First-principles data

HfCuGe (P63/mmc) was studied in AM05 (remark: doubtful: it includes the strain energy of another functional's geometry), where its formation energy equals -0.51 eV per atom.
Al<sub>4</sub>InSb<sub>4</sub>As (Cm) was studied in r²SCAN+rVV10 (remark: doubtful: it includes the strain energy of another functional's geometry), where its formation energy equals -0.27 eV per atom.
Within r2SCAN meta-GGA, Ag<sub>2</sub>AcBSe<sub>3</sub>S (P1) is found to have a formation energy of -0.90 eV per atom.
SnPb<sub>4</sub>S<sub>3</sub>Se<sub>2</sub> (Imm2) was studied in PET-OMAD-S (machine-learned potential), where its formation energy equals -0.52 eV per atom.
Within MS-B86bl, Cu<sub>4</sub>RhPtMg<sub>2</sub> (I4/mmm) is found to have a formation energy of -0.28 eV per atom.
VTi<sub>3</sub>C<sub>2</sub>N<sub>2</sub> (Cmmm) was studied in optB88-vdW (remark: doubtful: it includes the strain energy of another functional's geometry), where its formation energy equals -1.38 eV per atom.
Within r²SCAN+SOC, PbZrHf (P4/nmm) (remark: doubtful: it includes the strain energy of another functional's geometry) is found to have a formation energy of -0.25 eV per atom.
In<sub>2</sub>Hf<sub>4</sub>CO (P-3m1) was studied in r2SCAN meta-GGA, where its formation energy equals -1.06 eV per atom.
Within DFT (PBEsol), HgCd<sub>2</sub>SSe<sub>2</sub> (P3m1) is found to have a formation energy of -0.46 eV per atom.
As<sub>4</sub>Te<sub>5</sub> (P2<sub>1</sub>/m) was studied in r²SCAN+D3(BJ), where its formation energy equals 0.07 eV per atom.
Within r2SCAN meta-GGA, RbAgF5 (C2/m) is found to have a formation energy of -1.69 eV per atom.
Within r²SCAN+SOC, Al1 As1 Ga1 In2 Sb3 (P1) (remark: doubtful: it includes the strain energy of another functional's geometry) is found to have a formation energy of -0.29 eV per atom.
GaIr<sub>2</sub>Zr (P4/mmm) was studied in r2SCAN meta-GGA, where its formation energy equals -0.77 eV per atom.
Within DFT (PBEsol), LaNi4Zn (Cmmm) is found to have a formation energy of -0.34 eV per atom.
Au<sub>2</sub>CuSb<sub>2</sub>Sn (R3m) was studied in DFT (PBEsol), where its formation energy equals 0.02 eV per atom.
Ag<sub>2</sub>LaSrGe<sub>2</sub> (P-3m1) was studied in DFT-LDA (remark: doubtful: it includes the strain energy of another functional's geometry), where its formation energy equals -0.55 eV per atom.
molybdenum nickel boride (Immm) was studied in DFT (PBEsol), where its formation energy equals -0.55 eV per atom.
RhIrHfSc (F-43m) was studied in rSCAN, where its formation energy equals -1.06 eV per atom.
ZrIn<sub>2</sub>H<sub>6</sub> (P-3m1) was studied in MS2 (remark: doubtful: it includes the strain energy of another functional's geometry), where its formation energy equals 0.19 eV per atom.
Within optB88-vdW, AuK<sub>2</sub>Br<sub>2</sub>Cl<sub>2</sub> (Cmmm) (remark: doubtful: it includes the strain energy of another functional's geometry) is found to have a formation energy of -1.41 eV per atom.
ZrSc<sub>2</sub>SrO<sub>6</sub> (P-3m1) was studied in r2SCAN meta-GGA, where its formation energy equals -3.56 eV per atom.
AlZnLa (Imma) was studied in r²SCAN+SOC, where its formation energy equals -0.46 eV per atom.
Within r2SCAN meta-GGA, Ta4Ge3Sn (R3m) is found to have a formation energy of 0.24 eV per atom.
CaSr3S4 (Cmmm) was studied in WC (remark: doubtful: it includes the strain energy of another functional's geometry), where its formation energy equals -2.20 eV per atom.
Zr4NiGa (I422) was studied in HSE06 hybrid DFT (remark: doubtful: it includes the strain energy of another functional's geometry), where its formation energy equals -0.35 eV per atom.
Within r2SCAN meta-GGA, Ti2TaPd (P4/mmm) is found to have a formation energy of -0.33 eV per atom.
Within HSE06 hybrid DFT, AlGaHf (P-6m2) (remark: doubtful: it includes the strain energy of another functional's geometry) is found to have a formation energy of -0.37 eV per atom.
In<sub>2</sub>CdZr (P4/mmm) was studied in DFT (PBEsol), where its formation energy equals -0.30 eV per atom.
InPtZr<sub>6</sub> (Pm-3) was studied in r²SCAN+SOC, where its formation energy equals -0.45 eV per atom.
Within DFT (PBEsol), HfNaS<sub>2</sub> (R-3m) is found to have a formation energy of -1.52 eV per atom.
calcium molybdenum oxide (Cmcm) was studied in DFT-LDA (remark: doubtful: it includes the strain energy of another functional's geometry), where its formation energy equals -2.80 eV per atom. When CaMoO4 (I41/a) is measured, the formation enthalpy is -1545 kJ/mol (298.15 K, solution calorimetry and solubility).
NiCoB<sub>2</sub> (Amm2) was studied in revTPSS (remark: doubtful: it includes the strain energy of another functional's geometry), where its formation energy equals -0.37 eV per atom.